First-principles data

## orthorhombic Sc₃CoC₄ [Immm, #71]
DFT-r2SCAN results
E_f: -0.54 eV/atom

## trigonal potassium hexachlorotechnetate (K₂TcCl₆) [P-3m1, #164]
r2SCAN+rVV10 results
E_f: -1.68 eV/atom

## La2Au3Sn6 [I4mm]
DFT-r2SCAN results
E_f: -0.53 eV/atom

## tetragonal CsIn₃As₂Se₂ [I-4m2, #119]
r2SCAN+rVV10 results
E_f: -0.73 eV/atom

## orthorhombic HfFe₂P₂ [Pnma, #62]
DFT-r2SCAN results
E_f: -0.75 eV/atom

## GdIr2Sn [Fm-3m]
DFT-PBE results
E_f: -0.39 eV/atom

## AlB2-type NbB2 [P6/mmm]
DFT-PBE results
E_f: -0.73 eV/atom
lab value: formation enthalpy -247 kJ/mol, or -0.854 eV/atom (298 K, oxygen bomb calorimetry)

## tetragonal Cs₂AgCoF₆ [I4/mmm, #139]
r2SCAN+U results
E_f: -2.40 eV/atom

## TaReSb [F-43m]
DFT-PBE results
E_f: 0.20 eV/atom

## tetragonal Ca₂Os₂Si₂B [I4/mmm, #139]
DFT-r2SCAN results
E_f: -0.44 eV/atom

## Ag3CrO4F [P-43m]
DFT-r2SCAN results
E_f: -1.16 eV/atom

## rhombohedral Ba₂Fe₃O₇ [R3m, #160]
r2SCAN+U results
E_f: -2.12 eV/atom

## rhombohedral ZrNi₃ [R-3m, #166]
DFT-PBE results
E_f: -0.48 eV/atom

## orthorhombic Hf₂Br₃Cl₃ [Pmmn, #59]
r2SCAN+rVV10 results
E_f: -1.75 eV/atom

## trigonal V₂N₃ [P-3m1, #164]
DFT-r2SCAN results
E_f: -0.73 eV/atom

## monoclinic Ti₂VC₂ [C2/m, #12]
DFT-r2SCAN results
E_f: -0.76 eV/atom

## NaRaAs [P-62m]
r2SCAN+rVV10 results
E_f: -0.98 eV/atom

## Mn3Co [Immm]
DFT-r2SCAN results
E_f: -0.12 eV/atom

## CrVO4 [Cc]
r2SCAN+U results
E_f: -2.33 eV/atom

## NbRu [P4/mmm]
DFT-r2SCAN results
E_f: -0.23 eV/atom

## Zr3Nb2BeGe3 [P63/mcm]
DFT-r2SCAN results
E_f: -0.71 eV/atom

## rhombohedral NiPtTe₂ [R3m, #160]
DFT-r2SCAN results
E_f: -0.24 eV/atom

## monoclinic Ag₂SnTe₂Se [Cm, #8]
DFT-HSE06 results
E_f: -0.26 eV/atom

## orthorhombic BaTe₂O₆ [Cmcm, #63]
r2SCAN+rVV10 results
E_f: -1.75 eV/atom